Calculated properties

| formula | space group | system | method | remark | result | experiment |
|---|---|---|---|---|---|---|
| C6H11NSe5 | P1 | pressurized to 6 GPa | r2SCAN+D3(BJ)-ATM | - | harmonic average of the effective mass of holes over crystal directions 1.674 m_e | - |
| Ba2Cu2PAs | P-6m2 | -1.5% biaxial strain in the (10-10) plane | r2SCAN meta-GGA | - | lattice parameter c 9.079 Å; mass density 5.920 g/cm3; mean nearest-neighbor separation 2.731 Å; smallest first-neighbour distance of phosphorus 2.433 Å; longest P–X distance (X = first-shell neighbor) 2.505 Å; strain component in the direction normal to (10-10) 0.909 % | - |
| Au7Ge | Fm-3m | - | DFT-LDA | doubtful | average DOS within approximately ±0.2 eV of the Fermi level 0.322 states/eV per atom | - |
| ZnRh2Ba2 | Immm | - | DFT-LDA | doubtful: it includes the strain energy of another functional's geometry | energy difference ΔE with respect to the R-3m phase -118.6 meV atom⁻¹ | - |
| Zn3CuPt4 | I4/mmm | +3% biaxial (110) strain at constant perpendicular cell length | DFT (PBEsol) | - | average DOS within approximately ±0.2 eV of the Fermi level 0.294 states/eV per atom; E_strain 32.57 meV atom⁻¹; average of the two in-plane principal stresses (tension taken as positive) 11.78 GPa | - |
| Ni2TaZrSi4 | P4mm | - | revTPSS | - | net spin moment 0.10 μB/atom | - |
| CrNb3ZrN5 | Imm2 | - | TM | - | net spin moment 0.15 μB/atom | - |
| Ti5Ir6Cu | Immm | on the lattice of Ti5Co6Cu | HSE06 hybrid DFT | - | average DOS within approximately ±0.4 eV of the Fermi level 0.442 states/eV per atom | - |
| C16H12N2O8PtS4 | P-1 | at 8 GPa | rVV10 | - | V/N 9.0 Å³/atom | C16H12N2O8PtS4 (P-1) at ambient pressure: volume = 11.49 Å³/atom (173 K, diffraction) |
| CsCl-type CoSi | - | uniaxial strain ε = +0.8% along [001] | GW (G0W0 from PBEsol) | - | theoretical E_gap 0.00 eV | - |
| AlAg2NaF6 | Fm-3m | pressurized to 4.5 GPa | HSE06 hybrid DFT | - | V/N 12.0 Å³/atom | - |
| PtCu | P213 | - | DFT (PBEsol) | - | Poisson's ratio (Voigt–Reuss–Hill average) 0.490; aggregate compressional wave velocity VP 3.739 km/s; transverse wave speed cT in a polycrystalline solid 0.517 km/s; Debye temperature from elastic constants 73.83 K | PtCu (R-3m): Debye temperature = 314 K (from the low-temperature heat capacity, on a sample with 50.44 at.% Pt) |
| ordered In0.4Al0.6As0.6Sb0.4 | Imm2 | - | PET-OMat-S (machine-learned potential) | - | ΔEf -0.25 eV atom⁻¹ | - |
| Hf6P2As | P-62m | - | HISS+SOC | - | V/N 18.1 Å³/atom | - |
| Fr3CuAg2As2 | C2/m | - | DFT (PBEsol) | doubtful | static dielectric constant κ 14.0 | - |
| AlMn | Pm-3m | uniaxial strain ε = -0.75% along [111] | r2SCAN meta-GGA | doubtful | V/N 13.8 Å³/atom | - |